1. CaRhSiN in P4/nmm: GAM D(E) averaged from about 0.2 eV below to about 0.2 eV above EF 0.167 states/eV per atom
2. rhombohedral CoRh3Ru3 in No. 160, Cu_Ru center (site 3 of 3), doped with 16.7% copper: r²SCAN D(E) averaged from about 0.4 eV below to about 0.4 eV above EF 1.087 states/eV per atom, spin polarisation in the vicinity of the Fermi level -9.22 %, cell spin magnetic moment 5.384 Bohr magnetons, highest spin magnetic moment among all atomic sites 2.173 Bohr magnetons
3. monoclinic ordered In0.5Ga0.5Se0.75Te0.25 in No. 6, neutral v_Se center (site 2 of 6), 32-atom host supercell, chemical potentials taken from the elemental phases: r2SCAN+D3(BJ) formation energy E_f 2.67 eV
4. trigonal C2In2VZr3 (11-20) in No. 156, slab thickness = 8.1 Å: GGA-PBEsol D(E) averaged from about 0.2 eV below to about 0.2 eV above EF 0.699 states/eV per atom
5. hexagonal AsNb3Te3 in No. 176, I_Te center, site fraction 1/18: r²SCAN substitution energy E_sub 0.44 eV
6. Hg2SnGeAs2P2 in C2: r²SCAN average bond length from As to its 4 closest atoms 2.591 Å, average bond length from P to its 4 closest atoms 2.510 Å
7. triclinic ordered GaAlTe2.5Se0.5 in No. 1: r²SCAN calculated E_gap 1.05 eV
8. SrHI in P4/nmm, sheet, 2 layers: rVV10 cleaving energy 0.33 J/m2
9. ScFeCo2C in P4/mmm: WC D(E) averaged from about 0.4 eV below to about 0.4 eV above EF 0.715 states/eV per atom, spin polarisation in the vicinity of the Fermi level -23.39 %, highest spin magnetic moment among all atomic sites 0.508 Bohr magnetons
10. NbPtB in Cmcm, C substituting for B, 1 in 10: r²SCAN D(E) averaged from about 0.4 eV below to about 0.4 eV above EF 0.378 states/eV per atom
11. MgHOF in Pnma: HSE calculated largest spacing between adjacent energy levels near the Fermi level 6.930 eV, calculated highest occupied to lowest unoccupied eigenvalue gap 6.930 eV
12. HfGe3Si2N8 in R3m: r²SCAN lattice constant a 5.841 Å, unit-cell edge length c 14.19 Å
13. nickel monosilicide, (001) film, ca. 8 Å thick, outermost nickel exchanged for cobalt: GGA-PBEsol mean nearest-neighbour distance 2.243 Å, thickness between the outermost atoms 6.625 Å, substituent–host nearest-neighbor distance in the film 2.211 Å
14. monoclinic LuO8Ta2Y in No. 5, Mo_Ta center (site 1 of 2), site fraction 1/4: vdW-DF-C09 cell spin magnetic moment 1 Bohr magnetons, highest spin magnetic moment among all atomic sites 0.720 Bohr magnetons
15. orthorhombic AlGaSe4Zn in No. 74: r²SCAN bulk modulus K 75 GPa
16. Ge4MoTi, (110) film, roughly 8 angstroms thick, using the ordered phase's crystallographic axes, outermost germanium atoms replaced by aluminum: r²SCAN vacuum work function 4.21 eV
17. tetragonal GaRu3Ti2 (101) in No. 123, slab thickness = 11.5 Å: HSE D(E) averaged from about 0.2 eV below to about 0.2 eV above EF 0.324 states/eV per atom
18. tetragonal ordered MgIn0.8Al0.2 (110) in No. 123, slab thickness = 6.8 Å: HSE (remark: doubtful: it includes the strain energy of another functional's geometry) surface formation energy 0.65 J/m2
19. monoclinic ordered Sn0.5Ge0.5Sb2Te4 in No. 6, sheet, 1 layer thick: r2SCAN+D3(BJ) (remark: doubtful) electron affinity χ 4.95 eV
20. rhombohedral O6VY3 in No. 148: r²SCAN lattice constant a 9.382 Å, unit-cell edge length c 10.68 Å
21. trigonal B2GeLa3Rh9 in No. 164, neutral v_Rh center (10-fold site), 30-atom host supercell, chemical potentials taken from the elemental phases: GGA-PBEsol formation energy E_f 0.18 eV
22. monoclinic Pd5Sn in No. 12, Pt_Pd center (site 3 of 3), site fraction 1/30: SOGGA substitution energy E_sub 0.16 eV
23. tetragonal AgKLiO4V in No. 82: GGA-PBEsol average electron effective mass 2.19 mₑ
24. orthorhombic ordered W0.5Mo0.5S1.5Se0.5 in No. 31, sheet, 3-layer: r2SCAN+D3(BJ) mh* (harmonic average over directions) 0.971 mₑ
25. orthorhombic ordered In0.8Ga0.2Te (010) in No. 71, slab thickness = 9.2 Å: r²SCAN (remark: doubtful) D(E) averaged from about 0.2 eV below to about 0.2 eV above EF 0.311 states/eV per atom
26. hexagonal CuGe2Mg3Y3 in No. 189, neutral v_Y center, 27-atom host supercell, chemical potentials taken from the elemental phases: HSE (remark: doubtful: it includes the strain energy of another functional's geometry) formation energy E_f 3.11 eV
27. monoclinic AgCdCuGeS2Se2 in No. 5: r²SCAN atomic volume 22.9 Å^3/atom
28. cubic Pd3Zr in No. 221: r²SCAN (remark: doubtful: the average over energy may be far from the value at the Fermi level itself, and can even change the other way) D(E) averaged from about 0.4 eV below to about 0.4 eV above EF 0.659 states/eV per atom
29. rhombohedral BaLaTe2 in No. 160, neutral v_Ba center, 28-atom host supercell, chemical potentials taken from the elemental phases: HSE (remark: doubtful: it includes the strain energy of another functional's geometry) formation energy E_f 1.52 eV
30. orthorhombic CrN3Zr2 (010) in No. 71, slab thickness = 9.0 Å: r²SCAN vacuum work function 2.37 eV
31. Rh6BSn4 in P63/mmc: r²SCAN lattice constant a 5.614 Å, unit-cell edge length c 13.75 Å [measured: a = 5.6, c = 13.675 Å (diffraction)]
32. tetragonal ordered In0.5Al0.5P0.5As0.5 in No. 115, neutral Al_P center, 32-atom host supercell, chemical potentials taken from the elemental phases: MS-B86bl (remark: doubtful) formation energy E_f 3.18 eV